Simulation summary

r²SCAN predicts that rhombohedral LuCsO2 (R-3m, No. 166) has an energy of formation of -2.9 eV per atom.
PBE predicts that trigonal Mo3CoN4 (P-3m1, No. 164) (treated as non-magnetic) has a density of 8.71 g/cm³, a cohesive energy of 5.89 eV/atom and a states at Fermi level of 0.62 per eV per atom.
r²SCAN+rVV10 gives tetragonal AgCsPoTe (P4/nmm, No. 129) a density of 6.50 g/cm³, a cohesive energy of 2.80 eV/atom and a states at Fermi level of 0.373 per eV per atom.
PBE gives tetragonal Rh2CsP2 (I4/mmm, No. 139) a calculated band gap of 0.0 eV.
PBE predicts that tetragonal HfLa2O4Te (P4/mmm, No. 123) has a calculated least direct gap of 1.60 eV.
r²SCAN gives triclinic GaMnSr2O5 (P1, No. 1) a net moment of 0.0 μB per atom.
r²SCAN predicts that cubic MnNaTe2 (Fd-3m, No. 227) has an energy of formation of -0.7 eV per atom.
r²SCAN+D4 predicts that rhombohedral Ac3LuTe6 (R-3c, No. 167) has a density of 7.65 g/cm³ and an energy above competing phases of 74 meV/atom.
r²SCAN gives Zr2V3Co (R-3m) a volume of 16 Å³ per atom.
In experiments on K2SiF6 (Fm-3m), the formation enthalpy is -2956 kJ/mol (298 K). HSE06 gives cubic K2SiF6 an energy of formation of -3.3 eV per atom.
r²SCAN+rVV10 predicts that rhombohedral SiF (R-3m, No. 166) has a calculated least direct gap of 0.47 eV.
r²SCAN+U predicts that monoclinic GaFe4CoO8 (P2_1, No. 4) has a largest atomic moment of 3.98 μB, a magnetisation of 0.94 T and a lead of parallel spins over the best other order of -125 meV per magnetic atom.
In the lab, GaFe3 (Fm-3m) shows a Curie temperature of 720 K. PBE force theorem, Monte Carlo gives L12 GaFe3 (transition: Curie) a Curie temperature by the force theorem of 1350 K.
PBE predicts that Lu2Y2Pu (R-3m) has a density of 8.50 g/cm³, an energy above competing phases of 49 meV/atom, a cohesive energy of 3.97 eV/atom and a states at Fermi level of 2.10 per eV per atom.
r²SCAN predicts that monoclinic V2Cu3Cs2Se8 (C2, No. 5) has an energy of formation of -0.8 eV per atom.
When TeO2 (P41212) is measured, the cohesive energy is 241.8 kcal/mol, or 3.495 eV per atom. When TeO2 (tetragonal 422, P41212) is measured, the density is 5990 kg/m³. r²SCAN+rVV10 predicts that TeO2 (P-3) has a density of 6.30 g/cm³, an energy above competing phases of 235 meV/atom and a cohesive energy of 3.62 eV/atom.